First-principles data

We ran HSE06@PBE on spinel MgRh2O4 and found that its theoretical E_g is 2.94 eV. We ran LDA on Al1 F4 K1 (space group #119) (remark: doubtful: it includes the strain energy of another functional's geometry) and found that its enthalpy of formation is -3.39 eV atom⁻¹. When the (010) N3 Ti2 Zr1 surface (space group #71) (4.4 Å slab) is calculated with r²SCAN, the near-Fermi-level density of states (DOS, window half-width ≈ 0.2 eV) is 0.509 states/eV per atom. When Ag1 Cu1 S2 (space group #14) is calculated with PBE, the enthalpy of formation is -0.06 eV atom⁻¹. When the (10-10) C3 Ti2 Zr1 surface (space group #164) (8.2 Å slab) is calculated with PBE, the near-Fermi-level density of states (DOS, window half-width ≈ 0.2 eV) is 0.631 states/eV per atom. We ran r²SCAN on Ti_{Sc} in Al1 O3 Sc1 (space group #155) (site fraction 1/8) and found that its net spin magnetic moment per cell is 1 μ_B and its largest atomic spin magnetic moment is 0.761 μ_B. We ran PET-OMat-S (machine-learned potential) on the (010) Ag1 Cl3 Li2 surface (space group #71) (13.1 Å slab) and found that its γ_surf is 0.11 J/m2. We ran rev-vdW-DF2 on an ultrathin sheet of Mo1 Se1 Te3 W1 (space group #12) (number of layers: 2) (remark: doubtful) and found that its reciprocal of the direction-averaged inverse hole effective mass is 2.078 m0. We ran vdW-DF-C09 on a sheet of MgSn3O4 (space group I4mm) (2 layers) and found that its theoretical E_g is 1.71 eV. We ran revPBE on the (111) surface of Cu2O (space group Pn-3m) (4.9 Å film) and found that its electron affinity χ is 4.17 eV. In the lab, Cu2O (cuprite, Pn-3m) shows an electron affinity of 3.3 eV (approximate). When the (10-11) corundum-type In2O3 surface (6.9 Å slab) is calculated with HSE06@PBE, the theoretical E_g is 2.86 eV. In the lab, bulk In2O3 (corundum type, R-3c) shows a band gap of 3.0 eV (approximate). When Y substituting for Hf (site 1 of 2) in Hf3ZrO8 (space group Amm2) (1 in 6) is calculated with PET-OMat-S (machine-learned potential), the substitutional energy is 2.10 eV. When Al2 As3 B3 In1 Sb3 (space group #8) is calculated with r²SCAN, the average distance between Sb and its 3 nearest neighbours is 2.455 Å and the average distance between As and its 3 nearest neighbours is 2.295 Å. When a thin (010)-oriented layer of Ca1 F2 (thickness ≈ 8 Å) is calculated with PBE0@PBE, the electron affinity χ is 1.46 eV. When Mo2 S8 Ta1 Ti1 (space group #25) is calculated with GFN1-xTB (tight binding), the near-Fermi-level density of states (DOS, window half-width ≈ 0.4 eV) is 0.702 states/eV per atom. When Sb_{Cd} in Cd1 Cl2 (space group #166) (25% Sb doping) is calculated with PBE, the theoretical largest gap near E_F is 1.764 eV and the theoretical HOMO-LUMO energy gap ΔE_HL is 0.503 eV. In experiments on undoped Cd1 Cl2 (R-3m), the band gap is 6.4 eV (single crystal, near-normal-incidence reflectance). When neutral Vac_{Al} (site 3 of 3) in Al3 O6 Ti1 (space group #146) (cell size N_atoms = 40) is calculated with r²SCAN+D3(BJ) (remark: doubtful), the near-Fermi-level density of states (DOS, window half-width ≈ 0.4 eV) is 0.132 states/eV per atom and the spin polarisation in the vicinity of the Fermi level is 90.14 %. We ran PBE+D2 on neutral Vac_{Ca} in B6 Ca1 (space group #221) (56-atom supercell, B-rich conditions) (remark: doubtful: it includes the strain energy of another functional's geometry) and found that its energy of formation is 2.86 eV. When GaB5Sb6 (space group Cm) is calculated with r²SCAN, the crystal density is 6.017 g/cm3, the average nearest-neighbor distance is 2.300 Å, the unit-cell parameter a is 14.22 Å, the unit-cell parameter b is 3.786 Å, the lattice parameter c is 9.108 Å and the angle between the a and c axes of the conventional cell is 105.9 deg. When a neutral Ta vacancy (6-fold site) in LaAlTa2O8 (space group C2) (36-atom cell) is calculated with RPBE, the net spin magnetic moment per cell is 1 μ_B and the largest atomic spin magnetic moment is 0.143 μ_B. We ran PBE on neutral Vac_{Hf} in ordered Hf0.5Ti0.5Si2 (space group #38) (30-atom simulation cell, with respect to the elemental phases) (remark: doubtful: it includes the strain energy of another functional's geometry) and found that its energy of formation is 3.07 eV. When Sb substituting for Se in Mo2S2SeTe (space group P3m1) (1 in 4) is calculated with r²SCAN+D3(BJ), the unit-cell parameter a is 3.310 Å, the lattice parameter c is 12.91 Å, the average bond length at the dopant site (3 nearest neighbors) is 2.743 Å and the change in average atomic volume is 0.886 %. We ran PBEsol on Al2 Ga1 In1 O6 (space group #8) and found that its average distance between Ga and its 4 nearest neighbours is 1.845 Å and its average distance between In and its 4 nearest neighbours is 2.120 Å. When Au_{Pt} (5-fold site) in Mo1 Pt2 Si3 (space group #26) (site fraction 1/8) is calculated with PBE, the unit-cell parameter a is 3.510 Å, the unit-cell parameter b is 9.270 Å, the lattice parameter c is 5.551 Å, the average bond length at the dopant site (5 nearest neighbors) is 2.544 Å and the change in average atomic volume is 0.648 %.